According to HSEsol, Ag3TlGa2Te6 in #82 has a calculated smallest direct gap of 0.770 eV and a directionally averaged hole effective mass (harmonic mean) of 0.164 mₑ.
According to r2SCAN+D3(BJ), AsSeBr in #156 has a strong-absorption onset (α = 10 μm⁻¹) of 1.696 eV, a R(589 nm) of 40.74 %, an optical constant n at 589 nm of 4.329, an imaginary refractive index (589 nm) of 0.906, an optical constant n at 193 nm of 0.628 and an imaginary refractive index (193 nm) of 1.851.
According to OFR2, PbSnO3 in R-3c (at 6 GPa) (remark: doubtful: it includes the strain energy of another functional's geometry) has an enthalpy relative to the Fd-3m phase of -154.4 meV/atom.
According to PBEsol, MnNi6In in #123 has a cell volume per atom of 12 A^3/atom.
At the PBEsol level, SrNiTeO6 in #149 (remark: without LO-TO splitting) shows a highest optical phonon frequency at Γ of 680 cm⁻¹.
According to PET-MAD-S 1.6 (machine-learned potential), BiTaO4 in #63 has a cell volume per atom of 18 A^3/atom. Measurements on BiTaO4 (Pnna) find a volume of 13.72 Å³/atom (diffraction).
According to SevenNet-0 (machine-learned potential), RuCrSb2 in #26 has a ΔHf of -0.1 eV atom⁻¹.
According to PBEsol, ScCr2AlO6 in #146 (+1.6% [0001] uniaxial strain) has a cell volume per atom of 10 A^3/atom.
According to GW (G₀W₀@PBE), 3C-SiC in #216 (+2% biaxial strain parallel to (111)) has a calculated smallest direct gap of 5.400 eV. As measured, unstrained SiC (3C, F-43m) has a smallest direct gap of 6.0 eV (298 K).
According to PBEsol, GeS2 in #122 (+3% [001] uniaxial strain) has a calculated smallest direct gap of 2.489 eV.
At the PBEsol level, In2ZrSnF10 in #12 shows an electron band mass of 0.95 mₑ.
According to r2SCAN, RhNiAl in #156 (remark: doubtful) has a C44 of 82.45 GPa, a Hill-averaged Poisson ratio of 0.278, a longitudinal wave velocity of the polycrystalline aggregate of 6.106 km s⁻¹, a vt (polycrystal) of 3.386 km s⁻¹ and an elastic Debye temperature θD of 476.1 K.
At the PBEsol level, Y2Mn2Ga2B in #12 shows an electronic density of states near the Fermi level (within about 0.2 eV) of 0.602 states/eV per atom.
At the r2SCAN level, MoSi in #198 shows a crystal density of 7.170 g/cm³, a ⟨dNN⟩ of 2.430 Å, a lattice parameter a of 4.862 Å and an average distance from the Mo site to its 13 nearest neighbors of 2.782 Å.
According to PBEsol, CuSbF6 in #156 has a cell volume per atom of 17 A^3/atom.
At the WC level, PtPd3Ni2Si3 in Amm2 shows an electronic density of states near the Fermi level (within about 0.2 eV) of 0.242 states/eV per atom.